DFT results

compound & space group & system & method & mean atomic volume [Å³/atom] & experiment \\
\hline
Cu2BeO3 & Cmc21 & - & DFT-r2SCAN & 9.5 & - \\
LiLuTe2 & P-3m1 & - & r2SCAN+rVV10 & 27.4 & - \\
cubic LiFeCoGe & F4̄3m & - & DFT-PBE & 11.8 & - \\
BaI2 & P-3m1 & - & r2SCAN+rVV10 & 51.2 & BaI2 (Pnma): volume 42.18 Å³/atom (diffraction) \\
Ni2In-type Zr₂Al & - & - & DFT-r2SCAN & 20.6 & - \\
orthorhombic BaCaGe & Pnma & - & DFT-HSE06 & 33.7 & - \\
tetragonal Fe₂O(PO₄) & P4₁22 & - & r2SCAN+U & 11.3 & Fe2O(PO4) (I41/amd): volume 11.08 Å³/atom (293 K, diffraction) \\
triclinic Li₃Ag₃F₁₃ & P1̄ & - & DFT-r2SCAN & 12.7 & - \\
tetragonal Rb₂TlInTe₄ & I4̄ & - & r2SCAN+rVV10 & 41.1 & - \\
GeTe & R-3m & - & r2SCAN+D4 & 28.9 & GeTe (Fm-3m): volume 26.81 Å³/atom (diffraction) \\
hexagonal Li₂BC₃ & P6/mmm & - & DFT-PBE & 7.2 & - \\
orthorhombic GaVO₄ (gallium vanadate) & Pnc2 & no spin & DFT-r2SCAN & 9.8 & - \\
NiMnF5 & Immm & - & r2SCAN+U & 12.8 & - \\
Mn5Bi2Se2 & P-3m1 & - & r2SCAN+rVV10 & 24.2 & - \\
rhombohedral Mn₂Co₄SnGe & R3̄m & - & DFT-r2SCAN & 12.3 & - \\
C15 HfCo2 & Fd-3m & - & DFT-PBE & 13.6 & volume 13.68 Å³/atom (diffraction) \\